First-principles data

LiIn2AsS2 (No. 119)
functional: r²SCAN+rVV10
bulk modulus: 47 GPa

CrTe3 (chromium tritelluride) (No. 14)
functional: r2SCAN
density: 5.87 g/cm³
energy above competing phases: -4 meV/atom
cohesive energy: 2.87 eV/atom

TlCuSe2 (I-42d)
functional: the relaxation of a second structure type (r²SCAN)
calculated change of the functional's gap to the α-NaFeO2-type form: 0.00 eV
change of volume to the α-NaFeO2-type form: -16.6 %

C15 ZrZn2
functional: r2SCAN
formation energy: -0.37 eV per atom
lab value: formation enthalpy -148 kJ/mol (298 K)

Sm2MnTiO6 (P21/c)
functional: r2SCAN
density: 6.86 g/cm³
energy above competing phases: -5 meV/atom

BaPd3P2 (C2/m)
functional: r2SCAN
volume: 19.6 Å³ per atom

CoV2Se4 (No. 12)
functional: r2SCAN
formation energy: -0.79 eV per atom

Ca5TeS4 (No. 139)
functional: diffusion Monte Carlo on cohesion (with LDA's fixed nodes, against r²SCAN)
correction by diffusion Monte Carlo to the cohesive energy: -0.17 eV per atom

Ca2IrIn8 (P4/mmm)
functional: the RPA on formation and cohesion (on r²SCAN's orbitals)
remark: from fcc In
formation energy by the RPA: -0.319 eV per atom

Mn2GaSi (No. 107)
functional: r2SCAN
bulk modulus: 118 GPa

CaV3O6 (No. 14)
functional: r²SCAN+U
bulk modulus: 170 GPa

CrTiO4 (No. 14)
functional: r2SCAN
largest atomic moment: 1.77 μB
magnetisation: 0.39 T
lead of parallel spins over the best other order: 9 meV per magnetic atom

Sc6Ni2In (No. 71), temperature: 300
functional: Boltzmann equation in PET-MAD, on a structure that the potential relaxed and DFT didn't
mean width of the phonons, as a share of their frequency, at 300 K by the Boltzmann equation in a learned potential: 2.11 %
share of the lattice thermal conductivity that is tunnelling between modes at 300 K by the Boltzmann equation in a learned potential: 15.14 %
share of the heat-carrying phonons' scattering that is by four-phonon collisions at 300 K by the Boltzmann equation in a learned potential: 9.4 %
free path beyond which half of the heat is carried at 300 K by the Boltzmann equation in a learned potential: 17.7 nm

Cs2As3 (No. 69)
functional: HSE06
calculated least direct gap: 1.00 eV
calculated band gap with spin-orbit coupling: 0.95 eV

double perovskite Ba2InSbO6
functional: r²SCANh
calculated least direct gap: 2.64 eV
calculated band gap with spin-orbit coupling: 2.64 eV
density: 7.143 g/cm³
energy above competing phases: -78 meV/atom
lab value: Ba2InSbO6 (tetragonal): density 7.33 g/cm³

Nb3SeS3 (No. 11)
functional: r2SCAN
density: 5.40 g/cm³
cohesive energy: 5.62 eV/atom
states at Fermi level: 0.431 per eV per atom

RaPd3P2 (C2/m)
functional: r2SCAN
density: 8.77 g/cm³
energy above competing phases: 82 meV/atom
cohesive energy: 4.11 eV/atom
states at Fermi level: 0.41 per eV per atom

NbCoSn half-Heusler
functional: r2SCAN
formation energy: -0.30 eV per atom

Hf2Mo2C3 (No. 12)
functional: r2SCAN
bulk modulus: 223 GPa

NiAs-type CuSn (P63/mmc)
functional: r2SCAN
volume: 18.6 Å³ per atom
lab value: volume 19.33 Å³/atom (diffraction)

HfCuGeAs(110) slab (No. 129)
functional: r2SCAN
surface energy: 1.36 J/m²

Ag2GaBO4 (No. 82)
functional: AFQMC on cohesion (against r²SCAN)
correction by AFQMC to the cohesive energy: -0.02 eV per atom

Ni5SnAs (P4/mmm)
functional: r2SCAN
calculated band gap: 0.00 eV

BaEr2CoO5 (No. 71)
functional: r²SCAN+U
remark: 4f moments left out
largest atomic moment: 2.44 μB
magnetisation: 0.00 T
lead of parallel spins over the best other order: -62 meV per magnetic atom